Computed values

Within SevenNet-l3i5 (machine-learned potential), rhombohedral Ba₃La₄O₉ in R32, rhombohedral is found to have an average volume per atom of 20 Å^3/atom. Within PET-MAD-S 1.6 (machine-learned potential), MgTi2O4 in Fd-3m (+2% uniaxial strain along [001]) is found to have an average volume per atom of 11 Å^3/atom. Within r²SCAN, cubic Ba₂LaSbO₆ in Fm3̄m, cubic is found to have an average volume per atom of 16 Å^3/atom. Within PET-OMAD-S (machine-learned potential), SrMg2NSb in P4/mmm is found to have an average volume per atom of 20 Å^3/atom. When unstrained Cu3Sn (Cmcm) is measured, the volume is 14.28 Å³/atom (293 K, diffraction). Within PET-OMAD-S (machine-learned potential), hexagonal Cu₃Sn in P6₃/mmc, hexagonal ((0001) biaxial strain, ε = +2%) is found to have an average volume per atom of 14 Å^3/atom. Within r²SCAN, Zn2SeTe in P-4m2 (+1% uniaxial strain along [001]) is found to have an average volume per atom of 26 Å^3/atom. Within HSE, orthorhombic MgPd₅ in Cmmm, orthorhombic is found to have an average volume per atom of 15 Å^3/atom. Zr2PdCu3Al2 in P3m1 was studied in HISS, where its average volume per atom equals 16 Å^3/atom. Ru3Cu2Ag in P3m1 was studied in r²SCAN, where its average volume per atom equals 14 Å^3/atom. Within r2SCAN+rVV10, YNiAg in Cmcm is found to have an average volume per atom of 18 Å^3/atom. orthorhombic LaMoN₃ in Ama2, orthorhombic was studied in HSE, where its average volume per atom equals 16 Å^3/atom. Within PET-OMat-S (machine-learned potential), tetragonal V₂Pd₃ in I4/mmm, tetragonal is found to have an average volume per atom of 14 Å^3/atom. In the lab, unstrained Rb2ZrCl6 (Fm-3m) shows a volume of 29.29 Å³/atom (diffraction). Within r2SCAN+D3(BJ)-ATM, Rb2ZrCl6 in R-3 (+1.2% biaxial strain in the (11-20) plane) is found to have an average volume per atom of 29 Å^3/atom. As measured, CdTe (F-43m) at ambient pressure has a volume of 34.01 Å³/atom (diffraction). Within r²SCAN, wurtzite CdTe in P63mc (at 8 GPa) is found to have an average volume per atom of 31 Å^3/atom. Within DFT-LDA, tetragonal Mn₂CuGe in P4/mmm, tetragonal is found to have an average volume per atom of 12 Å^3/atom. orthorhombic YCoAl₂ in Cmcm, orthorhombic was studied in HSE, where its average volume per atom equals 17 Å^3/atom. orthorhombic Ag₂CuAl in Pmmm, orthorhombic was studied in GGA-PBEsol, where its average volume per atom equals 15 Å^3/atom. cubic Li₂PdIn in F4̄3m, cubic was studied in r2SCAN+rVV10, where its average volume per atom equals 16 Å^3/atom. Within rVV10, SiSSe in C2/m (at 1 GPa) is found to have an average volume per atom of 25 Å^3/atom. Measurements on unstrained BeO (P42/mnm) find a volume of 6.97 Å³/atom (diffraction). Within GGA-PBEsol, tetragonal BeO in P4₂/mnm, tetragonal (+1% uniaxial strain parallel to [001]) is found to have an average volume per atom of 7 Å^3/atom. Al2TeSe4 in I4/m (+2% biaxial strain in the (001) plane) was studied in r²SCAN, where its average volume per atom equals 28 Å^3/atom. Within PET-MAD-S 1.6 (machine-learned potential), Cd5MgS5Se in P3m1 is found to have an average volume per atom of 25 Å^3/atom. tetragonal Si₃Ni₂ in I4/mmm, tetragonal was studied in r2SCAN+rVV10, where its average volume per atom equals 12 Å^3/atom. orthorhombic TiRh₅ in Cmmm, orthorhombic (+1% uniaxial strain parallel to [001]) was studied in HSE, where its average volume per atom equals 14 Å^3/atom. Within vdW-DF-cx, trigonal Hf₂TiSiC₄ in P3m1, trigonal is found to have an average volume per atom of 14 Å^3/atom. monoclinic SnCl₃ in C2/m, monoclinic was studied in HSE06+D3, where its average volume per atom equals 38 Å^3/atom. cubic CuAl₃ in Pm3̄n, cubic was studied in HSE, where its average volume per atom equals 15 Å^3/atom. rhombohedral Na₂SrSnBr₆ in R3, rhombohedral was studied in HSE, where its average volume per atom equals 34 Å^3/atom. Within GFN1-xTB (tight binding), tetragonal SnSi₅ in I4̄m2, tetragonal (-1.5% uniaxial strain parallel to [001]) is found to have an average volume per atom of 23 Å^3/atom. Within GGA-PBEsol, orthorhombic AgGaSn in Fmmm, orthorhombic is found to have an average volume per atom of 21 Å^3/atom. Pb3CdSnS5 in R3m (-0.5% uniaxial strain along [0001]) was studied in r2SCAN+rVV10, where its average volume per atom equals 24 Å^3/atom. Measurements on AgCl (Fm-3m) find a volume of 21.33 Å³/atom (diffraction). Within DFT-LDA, NaCl-type AgCl is found to have an average volume per atom of 19 Å^3/atom.